Computed values

When Zr₈O₇Se₈S (R3) is calculated with r²SCANh, the magnetic moment per atom is 0.0 Bohr magnetons per atom.
When ζ′-Ag₂Ga is calculated with r²SCAN+rVV10, the incompressibility is 105 GPa.
When Ti5CuSb3 (P63/mcm) is calculated with DFT-r2SCAN, the density is 7.05 g cm⁻³, the formation energy with respect to competing phases is -33 meV per atom, the cohesive energy per atom is 4.43 eV/atom and the electronic density of states at the Fermi level N(EF) is 0.53 per eV per atom.
When Ba₂₄Hf₅RuO₃₆ (P3̄) is calculated with DFT-HSE06, the theoretical bandgap energy is 2.2 eV.
We ran DFT-r2SCAN on marcasite-type chromium diantimonide and found that its modulus of rigidity is 46 GPa and its Young's modulus (Y) is 112 GPa.
We ran DFT-r2SCAN on the (210) surface of inverse Heusler Fe2CoSi (F-43m) and found that its work function Φ is 4.3 eV.
When the V_O (q = 0) defect in K₃YSi₂O₇ (P6₃/mcm) (O-rich) is calculated with DFT-r2SCAN, the ΔEf is 5.9 eV.
We ran DFT-r2SCAN on Sc₂NiSi (P2₁/m) and found that its atomic volume is 17 Å³/atom.
When MgZnSe2 (Pmn21) is calculated with a fit to the RPA's screening (on r²SCAN's bands), the screening wavenumber is 1.18 Å⁻¹.
When Mg₂Cd₃S₅ (I4̄m2) is calculated with r²SCAN+rVV10, the atomic volume is 24 Å³/atom.
We ran r²SCAN+rVV10 on GaTeCl (Pnnm) and found that its incompressibility is 22 GPa.
When BiAs (R3m) is calculated with DFT-r2SCAN, the magnetic moment per atom is 0.0 Bohr magnetons per atom.
When FeNi₉Ga₂ (P4/mmm) is calculated with DFT-r2SCAN, the largest local moment is 3.19 Bohr magnetons, the magnetization is 0.64 T, the magnitude of the spin polarisation of the Fermi-level density of states is 47 % and the energy gain of the FM state over the most stable alternative spin configuration is 14 meV per magnetic atom.
We ran DFT-r2SCAN on CsSrP (Pnma) and found that its incompressibility is 26 GPa.
We ran DD-r²SCANH with spin-orbit coupling on Cd₅Se₄S (I4̄m2) and found that its DD-r²SCANH Eg(min. direct) − Eg(fundamental) is 0.00 eV.
When CaMgAg (Pnma) is calculated with r²SCAN+rVV10, the incompressibility is 43 GPa.
We ran DFT-r2SCAN on SrGaAlS₄ (P4/nbm) and found that its density is 3.11 g cm⁻³, its formation energy with respect to competing phases is 21 meV per atom and its cohesive energy per atom is 4.38 eV/atom.
When Zr₂WSi₂ (P4/mbm) is calculated with DFT-r2SCAN, the density is 8.24 g cm⁻³, the formation energy with respect to competing phases is 28 meV per atom, the cohesive energy per atom is 6.51 eV/atom and the electronic density of states at the Fermi level N(EF) is 0.29 per eV per atom.
When the NiPtGe₂(011) surface (P2₁/m) is calculated with RPA, on RPBE's structures, the H adsorption energy (RPA) is -0.30 eV, the RPA adsorption energy of CO is -0.56 eV and the RPA relative adsorption energy Ead(H) − Ead(CO) is 0.26 eV.
When Y₂MoO₅ (Pnma) is calculated with r²SCAN+U, the density is 6.46 g cm⁻³ and the formation energy with respect to competing phases is 33 meV per atom.
We ran DFT-r2SCAN on La₅Ru₁₉Sb₁₂ (P6̄2m) and found that its modulus of rigidity is 50 GPa and its Young's modulus (Y) is 135 GPa.
When manganese dioxide (I4/m) is calculated with DFT-HSE06, the largest local moment is 2.58 Bohr magnetons, the magnetization is 0.00 T and the energy gain of the FM state over the most stable alternative spin configuration is -24 meV per magnetic atom. When MnO2 (rutile, P42/mnm) is measured, the ordered moment is 2.34 μB (for Mn, neutron scattering).
We ran r²SCAN+rVV10 on KAuS (Cmcm) and found that its formation energy per atom is -0.8 eV/atom.
We ran DFT-HSE06 on Mg₂ZnAs₂ (P3m1) and found that its theoretical direct band gap is 1.46 eV.
We ran DD-r²SCANH with spin-orbit coupling on chalcopyrite MgSnP₂ and found that its theoretical bandgap energy is 2.4 eV.
When Ge₂SiSe₆ (C2/c) is calculated with r²SCAN+rVV10, the magnetic moment per atom is 0.0 Bohr magnetons per atom.
We ran r²SCAN+rVV10 on SbAsO4 (P21/m) and found that its formation energy per atom is -1.4 eV/atom.
When the (110) surface of Ag16TiGe7O24 (P1) is calculated with DFT-r2SCAN (remark: may be polar), the surface energy per unit area is 0.8 J/m².
When Tl2Zr(BO3)2 (R-3m) is calculated with r²SCAN+rVV10, the density is 6.67 g cm⁻³, the formation energy with respect to competing phases is -3 meV per atom and the cohesive energy per atom is 6.12 eV/atom.
When LaTa3O9 (P21/m) is calculated with DFT-HSE06, the formation energy per atom is -3.0 eV/atom.
When In2SbP (I-42d) (temperature: 300, bands: hse06, carriers: electrons, doping: 19) is calculated with strained cells' levels (r²SCAN, without spin-orbit coupling), the conduction-band deformation potential is 6.8 eV.
We ran DFT-r2SCAN on NaTa₃O₈ (P2₁/c) and found that its magnetic moment per atom is 0.0 Bohr magnetons per atom.